How well do first-principles methods describe C4H12AgCsN2O8S4 (C2/c)?

### Volume
| source | value | notes |
|---|---|---|
| r2SCAN+rVV10 | 11.49 Å³/atom | calculated |
| measured | 11.93 Å³/atom | diffraction |